## green phase BaY2CuO5
hybrid DFT (HSE06) results
spin magnetic moment μ_S on the copper atom: 0.71 Bohr magnetons
lab value: ordered moment 0.55 μB (orthorhombic Pnma, for Cu, neutron diffraction)

## orthorhombic K4Nb2S11 (#29)
revTPSS results
E_f: -0.96 eV atom⁻¹

## orthorhombic RuGa2 (#70)
BEEF-vdW results
unit-cell parameter a: 4.811 Å
lattice parameter b: 8.307 Å
lattice parameter c: 8.800 Å
lab value: a = 8.19, c = 8.712 Å (orthorhombic TiSi2 type, ceramic, powder XRD, on the paper's own axes)

## Cr2AlC MAX phase (#194)
AM05 results
unit-cell parameter a: 2.806 Å
lattice parameter c: 12.611 Å
lab value: a = 2.859, c = 12.814 Å (hexagonal 211 MAX phase, ceramic, low-incidence XRD)

## VMoO5 (P4/n), on the r2SCAN+U+rVV10 structure
LAK results
calculated VBM–CBM gap: 1.49 eV
lab value: optical gap 0.9 eV (direct allowed extrapolation, lower of two edges, photoacoustic spectroscopy)

## orthorhombic CsHoZnTe3 (#63), based on the r²SCAN-rVV10 crystal structure
r2SCAN+U, with Ho³⁺ and U = 5 eV results
calculated VBM–CBM gap: 1.62 eV
lab value: band gap 2.12 eV (orthorhombic, approximate)

## Co3O4 (Fd-3m)
PBE+D3 results
remark: D3 may have made this false
bulk modulus B_0: 215 GPa
lab value: bulk modulus 190 GPa

## monoclinic BaCuB2O5 (#5)
PBE0 results
calculated smallest direct band-gap energy E_g,dir: 5.05 eV

## β-Na2S2 (P63/mmc)
HSEsol results
calculated VBM–CBM gap: 2.33 eV

## cementite (Fe3C) (Pnma)
vdW-DF-cx results
spin magnetic moment μ_S on the iron atom: 1.79 Bohr magnetons

## orthorhombic ZnSeO3 (#61)
optB86b-vdW results
cell volume per atom: 13.4 Å³ per atom
lab value: volume 13.40 Å³/atom (diffraction)

## In6S7 (P21/m)
hybrid DFT (HSE06) results
cell volume per atom: 23.5 Å³ per atom
lab value: volume 22.86 Å³/atom (diffraction)

## Pt2B (P63/mmc)
r2SCAN0 results
cell volume per atom: 12.6 Å³ per atom

## triclinic Tl4Nb2S11 (#2), based on the r²SCAN-rVV10 crystal structure
r2SCAN+rVV10 with independent particles and HSE06's gap, where absorption reaches 1 per μm results
remark: by direct transitions alone, 0.08 eV above the indirect gap
calculated optical gap: 1.91 eV

## monoclinic ICl (#14)
B3LYP results
remark: it relaxed far from the starting structure
calculated VBM–CBM gap: 3.49 eV

## orthorhombic Ag2SO4 (#70)
HSEsol results
cell volume per atom: 13.4 Å³ per atom
lab value: volume 13.40 Å³/atom (diffraction)

## triclinic Fe2B2O5 (#2)
r2SCAN0 results
calculated smallest direct band-gap energy E_g,dir: 4.96 eV
lab value: band gap 3.6 eV (absorption edge from diffuse reflectance)

## omeiite (OsAs2)
r2SCAN, corrected for spin-orbit coupling results
E_f: -0.27 eV atom⁻¹

## vacancy-ordered double perovskite Cs2TeBr6
hybrid DFT (HSE06) results
unit-cell parameter a: 11.302 Å
lab value: a = 10.888 Å (diffraction)

## B2 NiGa (Pm-3m)
AM05 results
cell volume per atom: 11.8 Å³ per atom
lab value: volume 12.09 Å³/atom (diffraction)

## C14 HfAl2
optB88-vdW results
cell volume per atom: 17.2 Å³ per atom

## K3Mo10O30 (C2/m)
vdW-DF3-opt2 results
v_L: 4.91 km s⁻¹
transverse sound speed c_T: 2.93 km s⁻¹
Debye temperature T_D: 367 K
lab value: K0.30MoO3 (alloy, C2/m): Debye temperature 320 K (calorimetric, low-temperature specific heat)

## fluorite-type TiH2
rVV10 results
net spin moment: 0.00 Bohr magnetons per atom

## delta-VN
vdW-DF2 results
G_iso: 118 GPa
isotropic Young's modulus: 304 GPa
isotropic Poisson's ratio: 0.287
single-crystal elastic constant C11: 403 GPa
single-crystal elastic constant C12: 155 GPa
single-crystal elastic constant C13: 155 GPa
lab value: shear modulus 159 GPa (isotropic average), Young's modulus 357 GPa (NaCl type); VN (Fm-3m): Poisson's ratio 0.256 (film, VRH average of measured elastic constants), C11 533 GPa (film, line-focus acoustic microscopy); VN (cubic, Fm-3m): C12 142 GPa (epitaxial single-crystal film on MgO(001), 2.6 um thick, SAW velocity directional variation)

## NaSc(SeO3)2 (Pnma)
vdW-DF3-opt2 results
E_f: -1.85 eV atom⁻¹

## cubic Cs2TlAgBr6 (#225)
PBE0 results
calculated VBM–CBM gap: 0.78 eV
lab value: band gap 0.95 eV

## Mg3Cd (P63/mmc)
SCAN results
unit-cell parameter a: 6.210 Å
lattice parameter c: 5.022 Å
lab value: a = 6.27 Å (Ni3Sn type)

## C15 HfCo2
B3LYP results
spin magnetic moment μ_S on the hafnium atom: 0.17 Bohr magnetons
spin magnetic moment μ_S on the cobalt atom: 1.86 Bohr magnetons

## CuCrO2 (R-3m)
LDA, Reuss's bound, as under hydrostatic pressure results
bulk modulus B_0: 116 GPa
lab value: bulk modulus 156 GPa (delafossite, powder, 298 K, 3rd-order Birch-Murnaghan fit, high-pressure XRD)

## hexagonal Ti5Ge3 (#193)
OFR2 results
E_f: -0.73 eV atom⁻¹
lab value: formation enthalpy -558.4 kJ/mol, or -0.7234 eV/atom (powder, 298 K, Knudsen effusion mass spectrometry)

## monoclinic Ba(IO3)2·H2O (#15)
r2SCAN+rVV10 results
cell volume per atom: 14.5 Å³ per atom
lab value: volume 14.91 Å³/atom (diffraction)

## orthorhombic Li2GeO3 (#36)
HSE06+D3 results
highest phonon frequency as q → 0 including the nonanalytic term: 933 cm⁻¹